Calculated properties

orthorhombic O₃RuSr (Cmcm, #63), under 20 GPa by PET-OMAD-S (machine-learned potential) → V/N 11 Å3/atom [measured: O3RuSr (Pnma) at ambient pressure: volume = 12.08 Å³/atom (diffraction)]
tetragonal AuInO (P4̄2m, #111) by DFT (LDA) → electronic DOS in a window of about ±0.4 eV centered on the Fermi energy 0.219 states/eV per atom
hexagonal Mo₃NbS₈ (P6̄m2, #187), -0.75% axial strain in the [0001] direction by DFT (LDA) → V/N 17 Å3/atom
hexagonal GeNa₆S (P6̄m2, #187) by DFT-PBE → electronic DOS in a window of about ±0.2 eV centered on the Fermi energy 0.277 states/eV per atom